Calculated properties

## CdZnTe2 (space group P-4m2)
HSEsol results
V/N: 30.9 Å^3/atom

## rhombohedral Ge4P3H7 (space group R3, no. 146)
r2SCAN results
V/N: 19.0 Å^3/atom

## MgS (space group P63/mmc)
r2SCAN results
V/N: 21.1 Å^3/atom
experimental value: MgS (Fm-3m): volume 17.61 Å³/atom (diffraction)

## tetragonal LiPdCuAu (space group P4/nmm, no. 129)
r2SCAN results
V/N: 13.7 Å^3/atom

## monoclinic Ca2VO4 (space group P21/c, no. 14)
r2SCAN+U results
V/N: 13.2 Å^3/atom

## tetragonal Ga2Te5 (space group I4/m, no. 87)
r2SCAN+rVV10 results
V/N: 31.4 Å^3/atom

## hexagonal ZrNiP (space group P63/mmc, no. 194)
r2SCAN results
V/N: 14.7 Å^3/atom

## Ti3Co4Ge2Si (space group P3m1)
r2SCAN results
V/N: 13.3 Å^3/atom

## trigonal Tl2BeF4 (space group P-3m1, no. 164)
r2SCAN results
V/N: 17.1 Å^3/atom
experimental value: Tl2BeF4 (Pnma): volume 16.67 Å³/atom (150 K, diffraction)

## tetragonal Nb5Cu4Si4 (space group I4/m, no. 87)
PBE results
V/N: 14.6 Å^3/atom
experimental value: volume 14.38 Å³/atom (diffraction)

## FeHfCl6 (space group P-31c)
r2SCAN+rVV10 results
V/N: 24.4 Å^3/atom
experimental value: volume 25.10 Å³/atom (diffraction)

## K5NaS3 (space group Amm2)
HSEsol results
V/N: 27.7 Å^3/atom

## tetragonal LaCoAsH (space group P4/nmm, no. 129)
r2SCAN results
V/N: 16.1 Å^3/atom

## KLi2P (space group Fm-3m)
r2SCAN results
V/N: 18.3 Å^3/atom

## ScB2C4 (space group Pmc21)
PBE results
V/N: 9.3 Å^3/atom

## monoclinic MgMn3NCl5 (space group P21/m, no. 11)
r2SCAN+U+rVV10 results
V/N: 19.2 Å^3/atom